TM predicts that Ba₂SrCu₃O₆ (space group #12) has a density of states within about 0.4 eV of the Fermi level of 0.218 states/eV per atom.
HSE predicts that La4Zn3Ga (space group R-3m) has an energy of formation of -0.42 eV/atom.
HSE06+D3(BJ) predicts that Ti₂MoS₄Se₂ (space group #187) (cell parameters taken from W₂MoS₄Se₂) (remark: without LO-TO splitting) has a top optical phonon of 482 cm-1.
r²SCAN gives Ti₂Co₂Cu (space group #71) (cell parameters taken from Ti₂Co₂Al) a density of states within about 0.2 eV of the Fermi level of 1.029 states/eV per atom.
GGA-PBEsol gives Ir₂In₃ (space group #164) an energy of formation of -0.11 eV/atom.
MGGAC predicts that ordered Ge₀.₈₇₅Si₀.₁₂₅ (space group #215) has a theoretical band gap of 1.19 eV.
SevenNet-0 (machine-learned potential) predicts that TiNbGa₂As₂ (space group #99) (remark: without LO-TO splitting) has a top optical phonon of 282 cm-1.
r²SCAN predicts that ordered Mg₀.₇₅Zn₀.₂₅O (space group #187) (+3% uniaxial strain parallel to [112̄0]) has a mean lattice thermal conductivity at 300 K of 29.52 W/(m K), a lattice thermal conductivity across the c axis at 300 K of 28.07 W/(m K), a lattice thermal conductivity along the c axis at 300 K of 32.42 W/(m K) and a mean lattice thermal conductivity at 300 K with a single isotope of each element of 30.68 W/(m K).
HSE gives KLa₂NbO₆ (space group #12) a theoretical band gap of 5.31 eV.
r²SCAN predicts that zinc-blende GaSb (space group F-43m) has a density of 5.518 g/cm³, a mean distance to the nearest neighbour of 2.655 Å, a lattice constant a of 6.131 Å and a mean distance from Ga to its 4 nearest neighbours of 2.655 Å. As measured, it has a density of 5.6137 g/cm³ (single crystal, 298 K) and a = 6.1 Å (zincblende, 298 K).
r²SCAN gives ordered Ga₀.₈Al₀.₂N (space group #82) an energy of formation of -0.84 eV/atom.
r²SCAN predicts that D022 VNi₃ (space group #139) (+0.8% uniaxial strain parallel to [001]) has a mean transverse strain of -0.279 %.
DFT-LDA gives In₅N₃As₂ (space group #166) (remark: doubtful: it includes the strain energy of another functional's geometry) an energy of formation of 0.12 eV/atom.
r²SCAN predicts that RbKCa2P2 (space group P4mm) has an energy of formation of -0.96 eV/atom.
r²SCAN gives Sr3CaS4 (space group Cmmm) a volume of 26.6 Å³/atom.
r2SCAN+D3(BJ) predicts that Rb₂BaCd₂O₄ (space group #12) has a mean electronic relative permittivity of 3.529 and a long-wavelength refractive index (mean over directions) of 1.879.
DD-RSH-CAM predicts that CaHe₂SnF₆ (space group #225) has a theoretical smallest direct gap of 13.88 eV.
AM05 gives ordered W₀.₃₇₅Mo₀.₆₂₅ (space group #5) (cell parameters taken from Ta₃Mo₅) a density of states within about 0.2 eV of the Fermi level of 0.568 states/eV per atom.
HSE12s gives TaNiAs (space group #194) a theoretical band gap of 0.00 eV.
rVV10 gives GeSbSe3 (space group R3m) a density of 5.505 g/cm³, a mean distance to the nearest neighbour of 2.789 Å, a lattice constant a of 3.964 Å, a lattice constant c of 28.68 Å and a mean distance from the Se site to its first shell of neighbours of 2.871 Å.
DFT-LDA gives V₆Zn₂C (space group #139) (remark: doubtful: it includes the strain energy of another functional's geometry) an energy of formation of -0.13 eV/atom.
LAK gives Ta₂Ti₂CN₃ (space group #6) a net moment of 0.31 μB/atom.
MACE-MPA-0+D3(BJ) (machine-learned potential) predicts that Ca₂Pb₃O₈ (space group #12) (pressurized to 10 GPa) has a volume of 14.2 Å³/atom.
DFT-LDA gives AlBAs₂ (space group #115) a lowest optical phonon at the zone centre (negative if imaginary) of 72.07 cm⁻¹.
HSE gives Sc₂SnO (space group #166) a density of states within about 0.2 eV of the Fermi level of 0.385 states/eV per atom and a mean Fermi velocity of 5.907 10⁵ m/s.
GGA-PBEsol gives In₂PbBr₆ (space group #146) a theoretical smallest direct gap of 2.089 eV.
PBEsol+DMFT predicts that TiNbAlC (space group #164) has a largest lasting moment of a d shell in the paramagnet of 0.078 μB, a largest instantaneous moment of a d shell of 1.692 μB and a mass enhancement of the quasiparticles of 1.088.
r²SCAN predicts that Hf₃PbO₈ (space group #71) (-3% equibiaxial strain in (001)) has a static permittivity of 23.5.
r²SCAN predicts that V₄Rh₄Ga₂BiSb (space group #82) has a lowest optical phonon at the zone centre (negative if imaginary) of 78.36 cm⁻¹.
HSE gives copper aluminum sulfide (CuAlS₂) (space group #194) (+2.4% uniaxial strain parallel to [112̄0]) a theoretical smallest direct gap of 2.728 eV. In experiments on unstrained CuAlS2 (I-42d), the band gap is 3.49 eV (300 K, optical).
GAM predicts that AlGaPN (space group #119) has a volume of 13.0 Å³/atom.
GGA-PBEsol gives Cs₅CuO₂Te (space group #123) an energy of formation of -1.07 eV/atom.